DFT results

Ge3C [P-4m2], (100) surface, 16.3 Å thick | DFT-PBEsol | surface energy: 0.63 J/m2
TaNbN2 [P-6m2] | PET-OMAD-S (machine-learned potential) | energy of formation: -1.36 eV/atom
stannic oxide [P3121], (0001) surface, 12.8 Å thick | HSE06@PBE | computed smallest direct gap: 2.986 eV; vs lab value: bulk SnO2 (rutile, P42/mnm): band gap = 3.7 eV (0 K)
Li2SnGeN2O2 [Pc] | MACE-MPA-0 (machine-learned potential) | transverse speed of sound in a polycrystal: 3.195 km/s | elastic Debye temperature: 454.5 K
InGaAlSb3 [Cm], (010) surface, 13.3 Å thick | DFT-r2SCAN | computed band gap: 0.87 eV
Sc3S2N [Immm] | DFT-PBEsol | density of states within about 0.4 eV of the Fermi level: 0.398 states/eV per atom | energy of mixing from ScS and ScN in the Fm-3m structure: 80.97 meV/atom
In2AlPAs2 [P3m1], (11-20) surface, 4.2 Å film | PBEsol+D3 | electron affinity: 3.54 eV
Nb4AlC3 MAX phase, substitutional Si on the Al site, 16.7% Si substitution | DFT-PBE | density of states within about 0.4 eV of the Fermi level: 0.328 states/eV per atom
RhCo4 [I4/m], (110) surface, 11.9 Å thick | RPBE (remark: doubtful: it includes the strain energy of another functional's geometry) | surface energy: 2.53 J/m2
ScSbSeSTe, sheet | RPBE (remark: doubtful: it includes the strain energy of another functional's geometry) | energy of formation: -0.83 eV/atom
Li2ZnGe [F-43m] | DFT-PBEsol | lattice constant a: 6.095 Å | density: 4.456 g/cm³ | mean distance to the nearest neighbour: 2.639 Å | shortest distance between two atoms: 2.639 Å; vs lab value: a = 6.114 Å (cubic, single crystal, 173 K, single-crystal X-ray diffraction); Li2ZnGe (low-temperature β, Li2ZnSi type, P-3m1): density = 3.77 g/cm³ (X-ray density, X-ray diffraction)
MnP-type chromium monophosphide, (010) surface, 7.5 Å thick | DFT-PBE (remark: doubtful) | density of states within about 0.2 eV of the Fermi level: 1.037 states/eV per atom
Co2NiSi6 [I4/mmm], (100) surface, 7.5 Å thick | DFT-PBEsol | surface energy: 1.88 J/m2
TiBrCl [P4/nmm] | TPSS (remark: doubtful) | hole mass (harmonic mean over directions): 2.926 m_e
Ge4TeSe3, sheet | vdW-DF-cx | ionization energy: 4.54 eV
NaCuSe [P4/nmm] | DFT-PBEsol | lattice constant a: 4.027 Å | lattice constant c: 6.813 Å; vs lab value: a = 4.1, c = 6.82 Å (diffraction)
ZnGeBr6 [R3], sheet, 2 layers | PBE+D3(BJ) | mean distance to the nearest neighbour: 2.525 Å | height between the outermost atoms: 9.134 Å | mean spacing of the layers: 6.187 Å
TaNbP2O10 [P4mm] | DFT-PBE | mean electron mass: 1.63 m_e
argutite (germania), (001) surface, 4.3 Å thick | HSE06@PBE | ionization energy: 8.24 eV
IrCo2Ni [P3m1] | PET-OMat-S (machine-learned potential) | shear modulus (Hill average): 104.0 GPa | Young's modulus (Hill average): 269.0 GPa | elastic constant C11: 386.9 GPa | elastic constant C12: 153.8 GPa | elastic constant C13: 127.7 GPa | elastic constant C33: 368.4 GPa
Cd6TeSSe4 [Cm] | DFT-HSE06 (remark: doubtful: it includes the strain energy of another functional's geometry) | energy of mixing from Cd3SSe2 and Cd3TeSe2 in the Cmc21 structure: 2.678 meV/atom
TaNbP4 [Cm] | DFT-PBEsol (remark: without LO-TO splitting) | top optical phonon: 445 cm-1
BeZnO2 [P3m1], (11-20) surface, 8.9 Å film | optB86b-vdW | electron affinity: 3.79 eV
SiGe7 [P-42m], neutral Ge on the Si site, 32-atom supercell at -1.5% (001) epitaxial strain | DFT-PBE | computed gap between filled and empty levels: 0.070 eV
PtNiCuAl3 [R3m] | DFT-PBEsol | density of states within about 0.4 eV of the Fermi level: 0.505 states/eV per atom
GeSi5 [I-4m2], (100) surface, hydrogen-terminated film, 7.7 Å thick | DFT-r2SCAN | ionization energy: 4.84 eV
Sc4FeCo3Rh4 [P2/m] | DFT (LDA) (remark: doubtful: it includes the strain energy of another functional's geometry) | energy of mixing from ScFeRh and ScCoRh in the Imma structure: 7.957 meV/atom
RePtS2Te2 [Imm2], (110) surface, 10.2 Å film | DFT-PBE | density of states within about 0.2 eV of the Fermi level: 0.368 states/eV per atom
Si3GeC4 [Pm-3m] | MACE-MPA-0 (machine-learned potential) | bulk modulus: 177 GPa
AuAg [P-6m2], (11-20) surface, 8.6 Å thick | DFT-PBEsol | work function: 4.68 eV
HfZrSe4 [P21/m], sheet, 2 layers thick | PBE+D3(BJ) | mean distance to the nearest neighbour: 2.674 Å | height between the outermost atoms: 9.266 Å | mean spacing of the layers: 6.077 Å
InGa2As2Sb [P3m1], (11-20) surface, 8.5 Å film | DFT-PBE | ionization energy: 4.77 eV